Experimentally, ThO2 (Fm-3m) has a volume of 14.57 Å³/atom (diffraction). At the PBEsol level, ThO2 (Fm-3m) shows a volume of 14.3 Å³/atom.

At the revPBE+D3 level, KSb5S8 (Pc) shows a volume of 24.0 Å³/atom.

As measured, HoPt3 (Pm-3m) has a volume of 16.71 Å³/atom (diffraction). At the BLYP level, HoPt3 (Pm-3m) shows a volume of 18.4 Å³/atom.

According to AM05, CdI2-type HfTe2 has a longitudinal speed of sound of 2.15 km/s, a transverse speed of sound of 1.41 km/s and a Debye temperature of 137 K.

According to PBE+D3, L12 ScAl3 has an elastic constant C33 of 197 GPa, an elastic constant C44 of 81.8 GPa and an elastic constant C66 of 81.8 GPa.

As measured, InNbO4 (P2/c) has a = 4.843, b = 5.771, c = 5.149 Å (powder X-ray diffraction at ambient conditions, on the paper's own axes). At the MS2 level, wolframite-type InNbO4 shows a lattice constant a of 4.859 Å, a lattice constant b of 5.802 Å, a lattice constant c of 5.143 Å and a cell angle β of 90.94 degrees.

Experiment gives CdIn2S4 (Fd-3m) a band gap of 2.3 eV (thiospinel, powder, UV-vis/NIR diffuse reflectance). According to r2SCAN0, CdIn2S4 (Fd-3m) has a calculated band gap of 3.35 eV.

According to r2SCAN+D4, K2Mg(CO3)2 (R-3m) has an elastic constant C33 of 66.6 GPa, an elastic constant C44 of 9.4 GPa and an elastic constant C66 of 64.1 GPa.

Experiment gives Cs2Ag2TiS4 (P42/mcm) an optical gap of 2.44 eV (at an unstated temperature, from optical measurements). According to r2SCANh, Cs2Ag2TiS4 (P42/mcm) (on the r2SCAN+rVV10 structure) has a calculated band gap of 2.34 eV.

At the HSE06 level, pyrite-type OsTe2 shows an energy of formation of -0.27 eV/atom.

At the revTPSS level, KH (Fm-3m) shows a calculated least direct gap of 3.98 eV.

In the lab, Te (P3121) shows a volume of 34.00 Å³/atom (diffraction). According to rev-vdW-DF2, trigonal Te (P3_121) has a volume of 33.4 Å³/atom.

When NaClO3 (P213) is measured, the formation enthalpy is -365.8 kJ/mol (cubic). According to PBEsol, cubic NaClO3 has an energy of formation of -0.76 eV/atom.

As measured, Mg3Al2Si3O12 (Ia-3d) has a volume of 9.36 Å³/atom (100 K, diffraction). At the r2SCAN level, Mg3Al2Si3O12 garnet shows a volume of 9.4 Å³/atom.

In experiments on ZnFe2O4 (Fd-3m), the volume is 10.74 Å³/atom (diffraction). At the r2SCAN+D3 level, spinel ZnFe2O4 (Fd-3m) shows a volume of 10.6 Å³/atom.

At the RPBE level, K3SbS4 (Cmc2_1) (remark: the highest of several in any direction) shows a LO phonon at Γ of 367 cm⁻¹.